DFT results

B4P3Bi [I-42m, no. 121]; PBEsol; second-order elastic constant C13 76.69 GPa; second-order elastic constant C33 278.9 GPa; second-order elastic constant C44 149.5 GPa; polycrystalline Poisson's ratio ν (Hill average) 0.156; polycrystalline longitudinal sound velocity 7.626 km/s; polycrystalline transverse sound velocity 4.870 km/s
lithium [I4/mmm, no. 139]; r²SCAN; second-order elastic constant C13 11.77 GPa; second-order elastic constant C33 15.58 GPa; second-order elastic constant C44 10.76 GPa; polycrystalline Poisson's ratio ν (Hill average) 0.319; polycrystalline longitudinal sound velocity 6.067 km/s; polycrystalline transverse sound velocity 3.131 km/s [experiment: Li (Im-3m): longitudinal speed of sound 5.27 km/s (polycrystal, 295 K, ultrasonic pulse-echo); Li (cubic, Im-3m): Poisson's ratio 0.3734 (298 K); Li (phase not stated): transverse speed of sound 2820 m/s (83 K)]
Pb3CdS4 [R-3m, no. 166]; PBEsol; second-order elastic constant C13 51.19 GPa; second-order elastic constant C33 92.91 GPa; second-order elastic constant C44 35.09 GPa; polycrystalline Poisson's ratio ν (Hill average) 0.322; polycrystalline longitudinal sound velocity 3.681 km/s; polycrystalline transverse sound velocity 1.887 km/s
NaLi2AcSb2 [P-3m1]; PBEsol; second-order elastic constant C13 20.67 GPa; second-order elastic constant C33 73.22 GPa; second-order elastic constant C44 34.43 GPa; polycrystalline Poisson's ratio ν (Hill average) 0.189; polycrystalline longitudinal sound velocity 3.842 km/s; polycrystalline transverse sound velocity 2.380 km/s
1T-tantalum ditelluride [P-3m1, no. 164]; BEEF-vdW; second-order elastic constant C13 10.00 GPa; second-order elastic constant C33 24.90 GPa; second-order elastic constant C44 8.24 GPa; polycrystalline Poisson's ratio ν (Hill average) 0.225
Nb3Co2Al3 [P-62m]; r²SCAN; second-order elastic constant C13 114.1 GPa; second-order elastic constant C33 255.6 GPa; second-order elastic constant C44 104.4 GPa; largest single-site spin moment (m_max) 1.102 μ_B; polycrystalline Poisson's ratio ν (Hill average) 0.268; polycrystalline longitudinal sound velocity 6.630 km/s
Al5AsSb4 [I-4]; PBEsol; second-order elastic constant C13 43.00 GPa; second-order elastic constant C33 85.14 GPa; second-order elastic constant C44 39.16 GPa; polycrystalline Poisson's ratio ν (Hill average) 0.273; empirically estimated Vickers hardness 4.605 GPa; polycrystalline longitudinal sound velocity 4.854 km/s
TiRuPtAl [I-4m2, no. 119]; PBEsol; second-order elastic constant C13 163.1 GPa; second-order elastic constant C33 336.2 GPa; second-order elastic constant C44 107.0 GPa; polycrystalline Poisson's ratio ν (Hill average) 0.296; polycrystalline longitudinal sound velocity 5.795 km/s; polycrystalline transverse sound velocity 3.118 km/s
BaAu2 [P6/mmm]; PBEsol; second-order elastic constant C13 34.66 GPa; second-order elastic constant C33 50.28 GPa; second-order elastic constant C44 21.47 GPa; polycrystalline Poisson's ratio ν (Hill average) 0.349; polycrystalline longitudinal sound velocity 2.678 km/s; polycrystalline transverse sound velocity 1.291 km/s
Ti4CrMoCo2 [P4/mmm, no. 123]; r²SCAN; second-order elastic constant C13 89.95 GPa; second-order elastic constant C33 232.3 GPa; second-order elastic constant C44 73.50 GPa; largest single-site spin moment (m_max) 2.495 μ_B; polycrystalline Poisson's ratio ν (Hill average) 0.282; polycrystalline longitudinal sound velocity 5.987 km/s
Mn2Co4AlSn [R-3m, no. 166]; r²SCAN; second-order elastic constant C13 86.50 GPa; second-order elastic constant C33 355.4 GPa; second-order elastic constant C44 91.83 GPa; largest single-site spin moment (m_max) 3.191 μ_B; polycrystalline Poisson's ratio ν (Hill average) 0.258; polycrystalline longitudinal sound velocity 6.164 km/s
hexagonal Mn3Sn; r²SCAN; second-order elastic constant C13 25.19 GPa; second-order elastic constant C33 150.9 GPa; second-order elastic constant C44 60.87 GPa; largest single-site spin moment (m_max) 3.831 μ_B; polycrystalline Poisson's ratio ν (Hill average) 0.143; polycrystalline longitudinal sound velocity 4.284 km/s [experiment: C13 18.1 GPa (hexagonal kagome, antiferromagnetic, single crystal, 300 K, resonant ultrasound spectroscopy), C33 165.3 GPa (hexagonal kagome, antiferromagnetic, single crystal, 300 K, resonant ultrasound spectroscopy), C44 52 GPa (hexagonal kagome, antiferromagnetic, single crystal, 300 K, resonant ultrasound spectroscopy), ordered moment 3 μB (hexagonal, AB-stacked breathing kagome, for Mn, neutron diffraction)]